First-principles data

crystal  symmetry  system  expt.  theory  remark  result
Mn2V3AlS8  R-3m  -  -  HSE06  -  largest single-site spin moment (m_max) 4.416 μ_B
cubic PbVO3  -  -  -  SCAN  doubtful  largest single-site spin moment (m_max) 1.059 μ_B
NdHI2  R3m  -  -  mTASK  not the ground state  largest single-site spin moment (m_max) 2.923 μ_B
Fe3In  Fm-3m  -  -  GGA-PBEsol  -  largest single-site spin moment (m_max) 2.454 μ_B
VCoSb  F-43m  parallel spin configuration  -  rVV10  -  largest single-site spin moment (m_max) 1.045 μ_B
Sr2LaFe3O9  P-3m1  ε_biax = +1% in the (0001) plane, all other strains zero  unstrained Sr2LaFe3O9 (P-3c1): ordered moment = 3.28 μB (for Fe, 5 K, neutron powder diffraction)  HSE06  -  largest single-site spin moment (m_max) 3.906 μ_B
MgV2P2O10  C2/m  -  -  LDA+U  -  largest single-site spin moment (m_max) 1.018 μ_B
Ce5Zn3  P63/mcm  lattice fixed to that of La5Zn3  -  GGA-PBEsol  -  largest single-site spin moment (m_max) 0.941 μ_B
Mg2CuFeO3Se  P4/nmm  -  -  HSE06  -  largest single-site spin moment (m_max) 4.192 μ_B
PrTiGe  P4/nmm  biaxial ε_∥ = +2.4%, (100) plane  -  GGA-PBEsol  -  largest single-site spin moment (m_max) 2.073 μ_B; strain energy per atom 0.102 meV atom⁻¹; mean biaxial stress (tension positive) 2.292 GPa
Ba3SrIr2O9  P-3m1  -  -  HSE06  -  largest single-site spin moment (m_max) 1.182 μ_B
CrPtF6  P-1  ferromagnetic (001) sheets with alternating magnetization  -  SOGGA  doubtful: the run may have ended in a false, metastable or unconverged electronic or spin state  largest single-site spin moment (m_max) 2.565 μ_B
CoBiO3  Pm-3m  -  CoBiO3 (tetragonal, P4mm): ordered moment = 2.93 μB (for Co, 300 K)  SCAN+rVV10  -  largest single-site spin moment (m_max) 0.000 μ_B
BaFeSbO6  P312  spins ferromagnetic  -  LDA  -  largest single-site spin moment (m_max) 2.351 μ_B
sodium chromite  C2/m  lattice fixed to that of InCrO2  -  HSE06  -  largest single-site spin moment (m_max) 2.855 μ_B
Cr2AgS4  Fd-3m  tetrahedral magnetic structure  -  HSE06  -  largest single-site spin moment (m_max) 2.910 μ_B